Calculations on NbW3CN3 in P-6m2 with SCAN yield a theoretical band gap of 0.00 eV. With r²SCAN+rVV10, we obtain for AuHfMoZr in F-43m, no. 216 a theoretical band gap of 0.00 eV. Calculations on FH2K3 in Immm, no. 71 with DD-PBE0 yield a theoretical band gap of 6.94 eV. With HSEsol, we obtain for Mg2Mn2S3Te in Pm, no. 6 a theoretical band gap of 1.77 eV. Calculations on GaPOS3 in P1 with B3PW91 yield a theoretical band gap of 4.51 eV. As measured, unstrained AsNbSi (PbFCl type, P4/nmm) has a band gap of 0 eV (a metal, no gap). Calculations on AsNbSi in P4/nmm, no. 129 ((110) biaxial strain, ε = -3%) with r²SCAN+rVV10 yield a theoretical band gap of 0.00 eV. With HSEsol, we obtain for BaZn2Ni in R3m a theoretical band gap of 0.00 eV. Calculations on B2BaBi2O7 in R32, no. 155 with r2SCAN meta-GGA yield a theoretical band gap of 2.97 eV. With B3LYP, we obtain for AuCa2Sb in Fm-3m, no. 225 a theoretical band gap of 0.92 eV. In experiments on unstrained SbSeBr (SbSI type, Pnma), the band gap is 1.84 eV. Calculations on antimony selenide bromide (SbSeBr) in P3m1, no. 156 (at the lattice parameters of SbSeCl) with HSE06+D3(BJ) yield a theoretical band gap of 1.07 eV. Calculations on RaS2 in C2/c (+1.6% biaxial strain in the (001) plane, other dimensions held) with DFT (PBEsol) yield a theoretical band gap of 1.62 eV. With HISS+SOC, we obtain for Li5Pd in P-62m, no. 189 a theoretical band gap of 0.00 eV. Measurements on ZrSi (Pnma) find a band gap of 0 eV (B27, metallic, no gap). Calculations on alpha-zirconium monosilicide with DFT-LDA yield a theoretical band gap of 0.00 eV. With HSE06 hybrid DFT, we obtain for LiNiScSn in F-43m, no. 216 a theoretical band gap of 0.66 eV. Calculations on Br2CaCl4SbTl in C2, no. 5 with r2SCAN meta-GGA yield a theoretical band gap of 3.21 eV. Experimentally, BN (3-layer polytype, R3m) at ambient pressure has an optical gap of 5.95 eV (8 K, micro-photoluminescence). With HSE06 hybrid DFT, we obtain for r-boron nitride (external pressure of 3 GPa) a theoretical band gap of 5.23 eV. Experiment gives unstrained Si3N4 (P31c) an optical gap of 5.6 eV (powder, diffuse reflectance edge). Calculations on α-Si3N4 in P31c (+4.5% shear strain between [0001] and [11-20]) with r2SCAN meta-GGA yield a theoretical band gap of 5.20 eV. With r2SCAN meta-GGA, we obtain for In4AlSb3As2 in Imm2 (on the lattice of Ga4AlSb3As2) a theoretical band gap of 1.10 eV. Calculations on La3Bi6SbAs2 in C2/m (+1% biaxial strain in the (010) plane) with DFT (PBEsol) yield a theoretical band gap of 0.00 eV. With r²SCAN+D3(BJ), we obtain for Ac2NSeI in C2/m a theoretical band gap of 1.37 eV. In experiments on AlLa3 (Pm-3m), the band gap is 0 eV (a metal, no gap). With HSE12s, we obtain for AlLa3 in Pm-3m, no. 221 a theoretical band gap of 0.00 eV. Measurements on unstrained MgSe (zinc blende, F-43m) find a band gap of 4.05 eV (300 K). With DD-PBE0, we obtain for B4 magnesium selenide (+1.5% strain applied along the [11-20] axis) a theoretical band gap of 4.01 eV. Calculations on Pt3Al in Pm-3m (-2.25% uniaxial strain along [111], other dimensions held) with HSE06 hybrid DFT yield a theoretical band gap of 0.00 eV. Calculations on Hg4Se5Sn in I-4, no. 82 (at the lattice parameters of SnCd4Se5) with B3LYP yield a theoretical band gap of 1.46 eV.